DFT-PBEsol gives the (100) face of wurtzite-derived MgGeN₂ (5.5 Å slab) an electron affinity of 3.43 eV. DFT-PBE predicts that the (112̄0) face of Hf₃ZrCN₃ (space group R3m) (4.9 Å slab) has a surface energy of 3.00 J/m2. DFT-PBE predicts that the cesium aluminum oxide Cs₃AlO₃ (space group P2₁/c) (remark: doubtful: it includes the strain energy of another functional's geometry) has an energy of formation of -1.84 eV/atom. DFT-PBEsol gives neutral aluminum on the cobalt site (AlCo) in cobalt blue (CoAl₂O₄) (56-atom host supercell) (remark: doubtful: the moment doesn't fit the electron count, so bands are partly filled on this k-mesh) a computed widest gap near the Fermi level of 0.716 eV and a computed gap between filled and empty levels of 0.000 eV. In the lab, CoAl2O4 (Fd-3m) shows a band gap of 3.9 eV (powder, nanostructure, diffuse reflectance). DFT (r2SCAN) predicts that rock-salt HfC has a density of states within about 0.2 eV of the Fermi level of 0.120 states/eV per atom. LAK predicts that a neutral Bi vacancy in BiCrO3 (space group R32) (30-atom cell) has a net spin moment of the cell of 15 μB and a largest spin moment on one atom of 2.916 μB. optB88-vdW gives neutral aluminum on the platinum site (AlPt) in FeSi-type PtAl (32-atom supercell, Al-rich conditions) (remark: doubtful: it includes the strain energy of another functional's geometry) a defect formation energy of -0.05 eV. DFT-PBEsol predicts that PdZnAl₄ intermetallic (space group R3̄m) has a lattice constant a of 4.161 Å, a lattice constant c of 20.58 Å, a density of 4.517 g/cm³, a mean distance to the nearest neighbour of 2.531 Å and a shortest distance between two atoms of 2.512 Å. DFT (LDA) predicts that oxygen substituting for nitrogen (ON) in Ti₂CN (space group P4/mmm) (doped with 25% oxygen) has a density of states within about 0.4 eV of the Fermi level of 0.341 states/eV per atom. DFT (LDA) gives a sheet of WS2 (space group P63/mmc) (3 layers) a computed smallest direct gap of 1.838 eV. In the lab, WS2 (P63/mmc) shows a smallest direct gap of 1.97 eV (roughly, as the A exciton's energy, at an unstated temperature, by spectroscopic ellipsometry, on exfoliated multilayer flakes). WC predicts that the (111) face of manganese germanide Mn₃Ge (space group Pm3̄m) (4.1 Å slab) has a net moment of 0.69 μB/atom. r2SCAN+rVV10 gives a freestanding sheet of tin hafnium oxide SnHfO₃ (space group R3̄) (2L) a cleavage energy of 0.25 J/m2. vdW-DF predicts that the (001) face of α-cristobalite GeO₂ (12.6 Å slab) has an ionization energy of 8.02 eV. DFT-PBE predicts that the (112̄0) face of scandium silver sulfide ScAgS₂ (space group R3m) (3.7 Å slab) has an ionization energy of 5.90 eV. DFT-PBE predicts that the titanium molybdenum carbide TiMoC (space group P3m1) (remark: without LO-TO splitting) has a top optical phonon of 647 cm-1. DFT (r2SCAN) gives the (10-10) surface of HfZr2S6 (space group P-3m1) (8.1 Å film) an electron affinity of 5.18 eV.